First-principles data

[r²SCAN+D4] AuTlSe2 (space group I-4m2): calculated bandgap = 0.00 eV
[HSE06@PBE] GeSnO3 (space group Amm2): calculated bandgap = 2.04 eV
[r²SCAN+rVV10] PbGe2SnTe5 (space group P3m1), at 2 GPa: calculated bandgap = 0.00 eV
[AM05] Cu3SbS4 (space group I-43m) (remark: doubtful: the gap is so narrow that the bands may be crossed or inverted): calculated bandgap = 0.03 eV; vs measured: Cu3SbS4 (I-42m): optical gap = 0.9 eV (roughly, at room temperature, by diffuse reflectance, on a polycrystal)
[PBE+D3(BJ)] SnCaF4 (space group P4/nmm): calculated bandgap = 3.49 eV
[HSE06@PBE] MoWS3Te (space group P3m1), -4.5% biaxial strain in (0001), no Poisson relaxation: calculated bandgap = 0.91 eV
[r²SCANh] SnTiBa2O6 (space group Pmm2): calculated bandgap = 3.19 eV
[WC] rutile NbO2, at 6 GPa: calculated bandgap = 0.00 eV; vs measured: NbO2 (I41/a) at ambient pressure: band gap = 0.88 eV
[r²SCAN+SOC] Th3Si2 (space group P4/mbm), +2% (100) biaxial strain: calculated bandgap = 0.00 eV
[PBE0@PBE] ordered WSe1.5Te0.5 (space group P3m1), at 2 GPa: calculated bandgap = 1.76 eV
[PBE] cubic perovskite TiBaO3, +2.4% (001) biaxial strain: calculated bandgap = 1.56 eV; vs measured: unstrained TiBaO3 (Pm-3m): band gap = 3.41 eV (thermal gap from high-temperature equilibrium conductivity (above 600 C), conductivity minimum vs PO2)
[LDA] Co6ZrSiGe5 (space group P6mm), +3% biaxial strain in the (0001) plane, other dimensions held: calculated bandgap = 0.00 eV
[GW (G0W0 from PBE)] AlGaIn2O6 (space group P-6m2), -3% (0001) biaxial strain: calculated bandgap = 3.44 eV
[mBJ] GeZr2O6 (space group C2), uniaxial strain ∥ [001]: +1%: calculated bandgap = 6.04 eV
[HSE06@PBE] Al3InN4 (space group Pm-3m): calculated bandgap = 3.34 eV
[vdW-DF-cx] TaP (space group P-62m): calculated bandgap = 0.00 eV; vs measured: TaP (I41md): band gap = 0 eV (metallic, no gap)
[r2SCAN] MoNbO4 (space group C2/m), +2.4% (010) biaxial strain: calculated bandgap = 0.00 eV
[HSE06@PBE] InAl2GaO6 (space group Cm), +2% (001) biaxial strain: calculated bandgap = 3.67 eV
[PBE] W2RbO6 (space group Fd-3m): calculated bandgap = 0.00 eV
[PW91] Mo2W (space group Fmmm), -1.5% (001) biaxial strain: calculated bandgap = 0.00 eV
[HSE06] TiZrBa2O6 (space group Fm-3m), at 10 GPa: calculated bandgap = 3.88 eV; vs measured: TiZrBa2O6 (alloy, Pm-3m) at ambient pressure: band gap = 3.3 eV (diffuse reflectance)
[r2SCAN] ordered CoGe0.25Si0.75 (space group R3), at 4.5 GPa: calculated bandgap = 0.00 eV
[WC] LuOCl (space group P4/nmm): calculated bandgap = 4.95 eV
[PBE] ZnCdSi2O6 (space group R3): calculated bandgap = 2.78 eV
[HSE06] Sc2Te3, nanosheet, uniaxial ε = +1% along the shortest lattice translation: calculated bandgap = 1.33 eV
[HSEsol] Pb3ZrTi2O9 (space group Pmm2): calculated bandgap = 3.33 eV
[HSE06@PBE] rutile SnO2 (space group P4_2/mnm): calculated bandgap = 2.72 eV; vs measured: band gap = 3.62 eV (rutile, 298 K)
[HSE06] WSe2, nanosheet, both in-plane lattice constants changed by +2%: calculated bandgap = 1.89 eV
[rSCAN] FeCl2 (space group C2/m) (remark: not the ground state): calculated bandgap = 0.35 eV
[PBEsol] CuLi4AsF3 (space group P6/mmm), uniaxial strain ∥ [0001]: +0.75%: calculated bandgap = 0.00 eV
[PBEsol+SOC] In2KCP (space group P4mm), -2.25% (110) biaxial strain: calculated bandgap = 0.00 eV
[PBE] ScInN2 (space group P4/nmm): calculated bandgap = 0.54 eV